DFT results

Q: What does DFT-LDA give for PbSe3TeZn3 (space group R3m)?
A: The ΔE_f is -0.5 eV atom⁻¹.

Q: What does r2SCAN meta-GGA give for Cl2I2RbSTa (space group C2)?
A: The average volume per atom is 36 Å3/atom.

Q: What does PBEsol+DMFT give for Ru4NiPd3P4 (space group P-43m)?
A: The highest long-lived on-site d-electron moment in the paramagnetic (PM) phase is 0.104 μB, the largest unscreened (instantaneous) d-shell local moment is 1.495 μB and the quasi-particle mass in units of the bare band mass is 1.163.

Task: estimate the DFT-LDA result for Al2As4Ga3InP2 (space group P1).
Answer: hole effective mass m_h* harmonically averaged over directions 0.169 m0 and mixing enthalpy with respect to Cm Ga2AlPAs2 and Cm In2AlPAs2 8.556 meV/atom

Q: What does rSCAN give for zirconium germanate (ZrGeO4) (space group I-4m2)?
A: The average volume per atom is 12 Å3/atom.
As measured, ZrGeO4 (I41/a) has a volume of 10.41 Å³/atom (diffraction).

Q: What does HSE06 hybrid DFT give for Li2MgZnBi2 (space group P-4m2) (on the lattice of Li2MgZnSb2)?
A: The mean distance to the closest neighbouring atom is 2.803 Å and the average distance from the Bi site to its 8 nearest neighbors is 2.814 Å.

Task: estimate the GGA-PBEsol result for CaCd2S4Zn (space group R3m).
Answer: hole effective mass m_h* harmonically averaged over directions 0.594 m0

Q: What does r2SCAN meta-GGA give for wolframite-type gallium niobate?
A: The shortest Ga nearest-neighbor distance is 1.940 Å.

Q: What does GGA-PBEsol give for Y3PSe2 (space group P-3m1) (on the lattice of Y3PS2)?
A: The N(E) within ~0.2 eV of E_F is 0.367 states/eV per atom, the direction-averaged Drude plasma frequency is 5.861 eV, the intraband plasma energy for polarisation parallel to the basal plane is 5.843 eV, the ħω_p,c is 5.897 eV, the ρ × λ (directional average) is 12.91 10⁻¹⁶ Ω m² and the in-plane ρ_0 × λ (⊥ c) is 13.05 10⁻¹⁶ Ω m².

Task: estimate the PET-MAD-S 1.6 (machine-learned potential) result for LaZrAs (space group P4/nmm) (remark: without LO-TO splitting).
Answer: highest-frequency Γ mode without LO–TO splitting 229 cm⁻¹

Q: What does HSE06 hybrid DFT give for AsPSeTeZr2 (space group Cm)?
A: The theoretical energy band gap is 0.0 eV.

Q: What does MS-B86bl give for InLiPtTi (space group F-43m)?
A: The hole effective mass m_h* harmonically averaged over directions is 0.981 m0.

Task: estimate the GW (G0W0@PBE) result for CrV (space group Pm-3m).
Answer: N(E) within ~0.2 eV of E_F 1.002 states/eV per atom and ⟨v_F⟩ 4.285 10⁵ m/s

Q: What does MACE-MPA-0 (machine-learned potential) give for CrCl3 (space group R-3c) (on the lattice of MoCl3)?
A: The lowest optical phonon frequency at Γ (imaginary shown as negative) is 80.41 cm⁻¹.

Task: estimate the MACE-MPA-0 (machine-learned potential) result for In6Sb3SeTe2 (space group C2/m).
Answer: bulk modulus 47 GPa

Q: What does HSE06+D3(BJ) give for 1T-zirconium ditelluride (uniaxial [1-100] strain of +4.5%)?
A: The N(E) within ~0.2 eV of E_F is 0.185 states/eV per atom, the ⟨v_F⟩ is 4.673 10⁵ m/s, the energy relative to the unstrained structure is 13.11 meV/atom and the uniaxial stress (+ tensile, − compressive) is 3.319 GPa.

Q: What does SevenNet-l3i5 (machine-learned potential) give for ordered Cd0.5Hg0.25Zn0.25Te0.25Se0.5S0.25 (space group Pm)?
A: The shear modulus (VRH average) is 14.69 GPa, the Hill-averaged Young's modulus is 39.70 GPa, the maximum zone-centre vibrational frequency of the computational cell is 244.1 cm⁻¹, the mixing enthalpy with respect to Pmm2 Cd2HgZnSe3S and Pmm2 Cd2HgZnTe3S is 6.579 meV/atom, the Poisson's ratio ν_H in the Hill approximation is 0.351 and the longitudinal acoustic velocity (polycrystalline average) is 3.321 km s⁻¹.

Task: estimate the PBEsol+D3(BJ) result for LaAg5 (space group F-43m).
Answer: theoretical energy band gap 0.0 eV

Task: estimate the HSE06 hybrid DFT result for AsIn6NP4 (space group R3) ((0001)-plane biaxial strain: +2%).
Answer: theoretical energy band gap 0.3 eV

Q: What does r2SCAN meta-GGA give for nickel oxide (NiO) (space group P3m1)?
A: The N(E) within ~0.2 eV of E_F is 0.374 states/eV per atom, the spin polarisation near the Fermi level is -99.99 % and the maximum local spin moment is 1.658 μB.
Experiment gives NiO (phase not stated) an ordered moment of 1.9 μB (for Ni, antiferromagnetic ordered phase).

Q: What does r2SCAN meta-GGA give for AlAs3Ga7N5 (space group P3m1) (remark: without LO-TO splitting)?
A: The highest-frequency Γ mode without LO–TO splitting is 615 cm⁻¹.

Q: What does DFT-LDA give for ordered In0.5Ga0.25Al0.25Se (space group C2) (ε_biax = +4.5% in the (001) plane, all other strains zero)?
A: The theoretical lowest direct bandgap is 1.636 eV.

Task: estimate the DFT-LDA result for Ba2CuZn (space group R3m).
Answer: theoretical energy band gap 0.0 eV

Q: What does r2SCAN meta-GGA give for ordered Mg0.5Cd0.25Zn0.25O (space group Cm)?
A: The theoretical lowest direct bandgap is 1.902 eV.

Q: What does DFT-LDA give for Al5GaN6 (space group P31m)?
A: The hole effective mass m_h* harmonically averaged over directions is 0.702 m0.

Task: estimate the r2SCAN meta-GGA result for ordered Ba0.8Ca0.2Te (space group I4/mmm) (remark: without LO-TO splitting).
Answer: highest-frequency Γ mode without LO–TO splitting 165 cm⁻¹

Q: What does SevenNet-0 (machine-learned potential) give for Au3Hf2Rh (space group P4mm) (uniaxial [110] strain of +0.5%) (remark: without LO-TO splitting)?
A: The highest-frequency Γ mode without LO–TO splitting is 161 cm⁻¹.

Q: What does SevenNet-0 (machine-learned potential) give for Lu2Sn (space group P63/mmc)?
A: The elastic stiffness constant C11 is 59.26 GPa, the elastic stiffness constant C12 is 83.62 GPa, the elastic stiffness constant C13 is 50.73 GPa, the elastic stiffness constant C33 is 81.21 GPa and the elastic stiffness constant C44 is 8.04 GPa.

Q: What does SevenNet-0 (machine-learned potential) give for Co3Fe2Ni (space group P4mm)?
A: The lowest optical phonon frequency at Γ (imaginary shown as negative) is 91.82 cm⁻¹.

Task: estimate the r2SCAN meta-GGA result for HgCd5S3Se3 (space group P3m1) (remark: without LO-TO splitting).
Answer: highest-frequency Γ mode without LO–TO splitting 285 cm⁻¹

Task: estimate the DFT-LDA result for ordered Zr0.5Ti0.5C (space group P4/mmm).
Answer: N(E) within ~0.2 eV of E_F 0.160 states/eV per atom and ⟨v_F⟩ 5.008 10⁵ m/s

Q: What does r2SCAN meta-GGA give for IrPt2Ti (space group P4/mmm)?
A: The in-plane ρ_0 × λ (⊥ c) is 12.63 10⁻¹⁶ Ω m² and the product of resistivity and electron mean free path along the c direction is 9.103 10⁻¹⁶ Ω m².